{"formula": "B2 ZnY", "case": "(001)-plane biaxial strain: -2%", "measured": "unstrained ZnY (Pm-3m): band gap = 0 eV (a metal, no gap)", "xc": "PBEsol", "calculated band gap E_g [eV]": 0.0}
{"formula": "CdZnS2 (cadmium zinc sulfide)", "sg": "P-4m2, tetragonal", "case": "(001)-plane biaxial strain: -1.2%", "xc": "PBEsol", "elastic modulus C33 [GPa]": 100.4, "elastic modulus C44 [GPa]": 33.37, "energy difference ΔE with respect to the unstrained lattice [meV per atom]": 1.633, "polycrystalline Poisson's ratio ν (Hill average)": 0.353, "longitudinal wave speed c_L in a polycrystal [km/s]": 4.743, "shear sound speed (polycrystalline) [km/s]": 2.262}
{"formula": "B1 CaSe", "case": "+2% uniaxial deformation along [001]", "xc": "PBEsol", "G_H [GPa]": 33.86, "E_Hill [GPa]": 82.63, "energy difference ΔE with respect to the unstrained lattice [meV per atom]": 3.040, "uniaxial stress (+ tensile, − compressive) [GPa]": 2.035, "polycrystalline Poisson's ratio ν (Hill average)": 0.220}
{"formula": "rhombohedral GeTe", "case": "(0001)-plane biaxial strain: +0.75%", "measured": "unstrained GeTe (distorted rock salt, R3m): band gap = 0.6 eV", "xc": "PBE0@PBE", "calculated band gap E_g [eV]": 1.3}
{"formula": "delafossite CuGaO2", "sg": "R-3m", "case": "at 10 GPa", "xc": "PET-OMAD-S (machine-learned potential)", "lowest zone-centre optic mode frequency (negative when imaginary) [cm⁻¹]": 115.0, "average lattice thermal conductivity at 300 K [W/m-K]": 20.92, "lattice thermal conductivity perpendicular to the c axis at 300 K [W/m-K]": 18.17, "κ_ph ∥ c at 300 K [W/m-K]": 26.42, "isotropic average of the lattice thermal conductivity tensor at 300 K in the absence of isotopic disorder [W/m-K]": 21.30}
{"formula": "NaN3", "sg": "R-3m", "xc": "SevenNet-l3i5+D3(BJ) (machine-learned potential)", "G_H [GPa]": 7.20, "E_Hill [GPa]": 20.10, "elastic modulus C11 [GPa]": 39.70, "elastic modulus C12 [GPa]": 16.28, "elastic modulus C13 [GPa]": 25.01, "elastic modulus C33 [GPa]": 115.1}
{"formula": "breithauptite (NiSb)", "sg": "P6_3/mmc, hexagonal", "xc": "WC", "electronic DOS in a window of about ±0.2 eV centered on the Fermi energy [states/eV per atom]": 0.507, "average band velocity magnitude at E_F [10⁵ m/s]": 6.148}
{"formula": "zinc-blende ZnO", "measured": "ZnO (P63mc): Young's modulus = 127 GPa (ceramic, 298 K, extrapolated to zero porosity); ZnO (zincite, P63mc): shear modulus = 44.2 GPa (polycrystal, 298 K, 99% dense, ultrasonic interferometry)", "xc": "PBEsol", "G_H [GPa]": 38.86, "E_Hill [GPa]": 107.1, "elastic modulus C11 [GPa]": 171.9, "elastic modulus C12 [GPa]": 134.4, "elastic modulus C44 [GPa]": 62.99}